Computed values

crystal	symmetry	case	method	remark	result	experiment
CsKSeS	P3m1	-	GGA-PBEsol	-	atomic volume 36 Å3/atom	-
RbK2InCl4	P2/m, monoclinic	+1.5% biaxial strain in (001), no Poisson relaxation	r2SCAN meta-GGA	-	mean nearest-neighbour distance 3.200 Å; smallest first-neighbour distance of indium 3.252 Å; longest In–X distance (X = first-shell neighbor) 3.265 Å	-
TiTaB$_{2}$	Amm2	-	r2SCAN meta-GGA	-	lattice parameter a 3.086 Å; b lattice parameter 3.276 Å; unit-cell parameter c 8.602 Å; crystallographic density D$_{x}$ 9.563 g/cm³; mean nearest-neighbour distance 2.108 Å	-
RhPTe	P2$_{1}$3	-	r2SCAN meta-GGA	-	crystallographic density D$_{x}$ 7.798 g/cm³; mean nearest-neighbour distance 2.453 Å; lattice parameter a 6.062 Å; avg. NN distance at the Te site (4 neighbors) 2.602 Å	-
TiCuB	Cmcm	-	GGA-PBEsol	-	atomic volume 11 Å3/atom	-
Mn$_{3}$Si (trimanganese silicide)	Pm-3n	-	HISS	-	DOS near E$_{F}$ (about ±0.2 eV) 0.326 states/eV per atom; degree of spin polarisation around E$_{F}$ 30.42 %; max. atomic spin moment m$_{s}$ 4.208 μ_B	Mn3Si (Fm-3m): ordered moment 0.19 μB (single crystal, for Mn, single-crystal neutron diffraction)
Li$_{4}$NCl	R-3m	biaxially strained by -1% in the (0001) plane	GGA-PBEsol	-	strain energy E$_{s}$ 0.928 meV atom⁻¹; mean in-plane stress σ$_{∥}$ (positive = tensile) -1.205 GPa	-
YNi$_{4}$Ga	Cmmm	-	r2SCAN meta-GGA	-	crystallographic density D$_{x}$ 7.903 g/cm³; mean nearest-neighbour distance 2.493 Å; lattice parameter a 4.953 Å; b lattice parameter 8.399 Å; unit-cell parameter c 3.974 Å; avg. NN distance at the Ga site (8 neighbors) 2.441 Å	-
InAl$_{5}$N$_{6}$	P31m	-	r2SCAN meta-GGA	-	elastic Debye temperature θ$_{D}$ 788.5 K	-
Zr$_{4}$CN	I-4m2	at the lattice parameters of Ti$_{4}$CN	r2SCAN meta-GGA	-	mean nearest-neighbour distance 2.091 Å; avg. NN distance at the Zr site (3 neighbors) 2.117 Å	-
Sc$_{3}$Sn	P6$_{3}$/mmc	-	HSE06 hybrid DFT	-	heat of formation -0.5 eV atom⁻¹	-
ordered BaSe$_{0.25}$Te$_{0.75}$	Cmmm	biaxially strained by -1.6% in the (001) plane	GGA-PBEsol	-	atomic volume 39 Å3/atom	-
Zn$_{2}$Si	P-3m1	-	rSCAN	-	DOS near E$_{F}$ (about ±0.2 eV) 0.290 states/eV per atom; Fermi-surface average of v$_{F}$ 13.42 10⁵ m/s	-
beta-strontium cyanamide	-	[11-20]–[0001] shear strain: +5.4%	GGA-PBEsol	-	strain energy E$_{s}$ 0.916 meV atom⁻¹; shear component of the stress tensor 0.349 GPa	-
zircon lutetium orthovanadate	-	-	HSE06 hybrid DFT	-	calculated E$_{g}$ (direct) 4.481 eV	band gap 3.8 eV (single crystal)
BaSr$_{3}$O$_{3}$	R3m	-	GGA-PBEsol	-	heat of formation -2.2 eV atom⁻¹	-
RbNa$_{2}$H$_{3}$	Immm	-	GGA-PBEsol	-	heat of formation -0.2 eV atom⁻¹	-
Mg$_{3}$Rh$_{2}$Ni	Cmmm	-	r²SCAN+rVV10	-	heat of formation -0.3 eV atom⁻¹	-
K$_{3}$Sc$_{3}$TeSe$_{5}$	Cm	-	TM	-	heat of formation -1.6 eV atom⁻¹	-
TlMgZnBO3Br2	R3	-	SevenNet-l3i5 (machine-learned potential)	-	atomic volume 24 Å3/atom	-
CaMg$_{3}$Zn	I4mm	-	r2SCAN meta-GGA	-	DOS near E$_{F}$ (about ±0.2 eV) 0.570 states/eV per atom; orientationally averaged unscreened plasma frequency 6.481 eV; ħω_p,ab 6.550 eV; unscreened plasma frequency along c 6.340 eV; product of resistivity and electron mean free path, averaged over directions 10.36 10⁻¹⁶ Ω m²; resistivity–mean free path product in the basal plane 10.27 10⁻¹⁶ Ω m²	-
Ti$_{2}$Ge$_{2}$O$_{7}$	C2/m	-	GGA-PBEsol	-	heat of formation -2.2 eV atom⁻¹	-
BaPtZn$_{3}$	I4mm	-	r²SCAN-L	-	atomic volume 22 Å3/atom	-
GdLaO2	C2/m	-	HSE06 hybrid DFT	-	calculated E$_{gap}$ 0.0 eV	-
CaCo$_{2}$GeP	I4mm	-	r2SCAN meta-GGA	-	ρ$_{0λ}$ along c 13.26 10⁻¹⁶ Ω m²	-
Mg2Hg2S3Se	P3m1	-	PET-OMat-S (machine-learned potential)	-	heat of formation -0.8 eV atom⁻¹	-
ordered In$_{0.75}$Ga$_{0.25}$Bi	P-4m2	-	HSEsol	-	atomic volume 35 Å3/atom	-
Ba$_{2}$CrTaO$_{6}$	Fm-3m	-	Hartree-Fock	not the ground state	maximum phonon frequency at Γ (simulation cell) 858.3 1/cm; max. atomic spin moment m$_{s}$ 2.776 μ_B	-
CaSn2Br6	R-3m	-	rVV10	-	heat of formation -1.5 eV atom⁻¹	-
ordered Sc$_{0.75}$Ga$_{0.25}$N	Cmmm	biaxially strained by -1% in the (010) plane	GGA-PBEsol	-	strain energy E$_{s}$ 2.965 meV atom⁻¹; mean in-plane stress σ$_{∥}$ (positive = tensile) -4.309 GPa	-
ordered MoS$_{0.5}$Te$_{1.5}$	P-3m1	biaxially strained by -3% in the (0001) plane	BEEF-vdW	doubtful: the gap is so narrow that the bands may be crossed or inverted	calculated E$_{g}$ (direct) 1.033 eV	-
Mg$_{2}$InPN$_{4}$	Pmn2$_{1}$	-	GGA-PBEsol	-	arithmetic mean of the Voigt and Reuss shear moduli 77.28 GPa; polycrystalline Young's modulus (Hill) 198.1 GPa; Poisson's ratio from the Hill-averaged bulk and shear moduli 0.281; v$_{L}$ (polycrystal) 7.632 km/s; isotropic aggregate V$_{S}$ 4.210 km/s	-